{"compound": "hexagonal Al3MnY3SiGe", "space_group": "P-6, No. 174", "system": "spins antiparallel between neighbouring (10-11) planes", "method": "PBEsol", "crystal density [g/cm³]": 4.899, "mean nearest-neighbour (NN) spacing [angstrom]": 2.715}
{"compound": "monoclinic C8H6N2S6", "space_group": "P21/c, No. 14", "system": "at 0.5 GPa", "method": "rVV10", "atomic volume [A^3/atom]": 12.9, "experiment": "C8H6N2S6 (P21/c) at ambient pressure: volume = 13.60 Å³/atom (150 K, diffraction)"}